| formula | space group | system | functional | remark | result | lab value |
|---|---|---|---|---|---|---|
| ScNi2Ge2 | I4/mmm | Y substituting for Sc, 1 in 5 | PET-OMat-S (machine-learned potential) | - | energy of substitution -0.52 eV | - |
| CaLaY2In8 | R3m | - | r2SCAN | - | cell volume per atom 26.1 Å³/atom | - |
| KTlTeSe4 | Cm | neutral Te-on-Se antisite defect (site 2 of 2), 28-atom cell | optB88-vdW | - | calculated widest band gap in the vicinity of the Fermi level 0.497 eV; calculated energy gap between occupied and unoccupied states 0.497 eV | - |
| MgSn2O3 | Pmmn | neutral Mg-on-Sn antisite defect, 24-atom cell, from the pure elements | rVV10 | - | E_form -2.00 eV | - |
| HfTaCN | P3m1 | (11-20)-oriented surface, 7.7 Å film | EV93 | - | DOS within ~0.2 eV of EF 0.485 states/eV per atom | - |
| VPd3 | Pm-3m | (111)-oriented surface, 8.9 Å film | r2SCAN | - | specific surface energy 1.61 J/m² | - |
| Sr2Mn3As2O2 | I4/mmm | - | vdW-DF | - | DOS within ~0.2 eV of EF 0.460 states/eV per atom; spin polarization ratio near the Fermi energy -15.50 %; largest local magnetic moment (spin contribution) 3.516 Bohr magnetons | ordered moment 3.5 μB (for Mn, 4 K, neutron powder diffraction) |
| MgZrPtPd | F-43m | (110)-oriented surface, 11.4 Å film | HSE06 | - | calculated band-gap energy 0.00 eV | - |
| WMo2VTe8 | Pmm2 | - | r2SCAN+rVV10 | - | DOS within ~0.4 eV of EF 0.322 states/eV per atom; spin polarization ratio near the Fermi energy -16.80 %; largest local magnetic moment (spin contribution) 1.237 Bohr magnetons | - |
| Cs2PbTe2 | C2/c | P substituting for Te, 1 in 12 | HSE06 | - | calculated widest band gap in the vicinity of the Fermi level 1.312 eV; calculated energy gap between occupied and unoccupied states 0.632 eV; net μ_spin per cell 1 Bohr magnetons; largest local magnetic moment (spin contribution) 0.225 Bohr magnetons | - |
| MoPt4 | I4/mmm | - | vdW-DF-cx | - | enthalpy of formation -0.21 eV atom⁻¹ | - |
| YZr3Al8 | R3m | neutral Zr vacancy (next to 12 Al, 3 Y and 1 Zr), 36-atom cell | PBEsol | - | DOS within ~0.4 eV of EF 0.356 states/eV per atom | - |
| Cd6SSe5 | Cmmm | neutral H interstitial, 24-atom cell | PBEsol | - | DOS within ~0.4 eV of EF 0.072 states/eV per atom | - |
| SrAg6Sn2 | P4/mmm | neutral Sr monovacancy, 36-atom cell | HSE06 | - | DOS within ~0.4 eV of EF 0.284 states/eV per atom | - |
| Zr3S4Se2 | P-3m1 | Zr-site vanadium (next to 6 S), 16.7% V | PBEsol+DMFT | - | highest long-lived on-site d-electron moment in the paramagnetic (PM) phase 1.459 Bohr magnetons; max. instantaneous d moment 2.153 Bohr magnetons | - |
| Rh | Fm-3m | (001) surface, 5.7 Å film | LDA | doubtful: it includes the strain energy of another functional's geometry | specific surface energy 2.99 J/m² | - |
| VMoCu10 | C2/m | - | r2SCAN | doubtful | R at 589 nm 59.35 %; n at 589 nm 3.515; optical extinction coefficient at a wavelength of 589 nm 3.769; n at 193 nm 1.466; optical extinction coefficient at a wavelength of 193 nm 1.980 | - |
| In2F3 | C2/m | (010) surface, 4.3 Å film | PBEsol | - | specific surface energy 0.26 J/m² | - |
| BaCa3Ru4O12 | Pm | - | r2SCAN | - | DOS within ~0.4 eV of EF 0.301 states/eV per atom; spin polarization ratio near the Fermi energy -88.61 %; largest local magnetic moment (spin contribution) 1.433 Bohr magnetons | - |
| ZrRuAu2 | P4/mmm | neutral Zr monovacancy, 32-atom cell, from the pure elements | rMS-RPBEl | doubtful: it includes the strain energy of another functional's geometry | E_form 4.36 eV | - |
| Ta5W2 | R-3m | neutral Ta-on-W antisite defect, 28-atom cell, W-rich | PBEsol | - | E_form 0.38 eV | - |
| Ba6Pd2Zn | P-31m | (11-20)-oriented surface, 15.7 Å film | r2SCAN | - | DOS within ~0.2 eV of EF 0.686 states/eV per atom | - |
| Hf2Ti2VSe10 | - | Se-site As (next to 1 Hf and 2 Ti) in a sheet, 5% As | LDA | doubtful | work function 5.49 eV | - |
| Ba2Cu2Cd2S5 | C2/m | (100)-oriented surface, 13.2 Å film | optB88-vdW | doubtful: it includes the strain energy of another functional's geometry | specific surface energy 0.65 J/m² | - |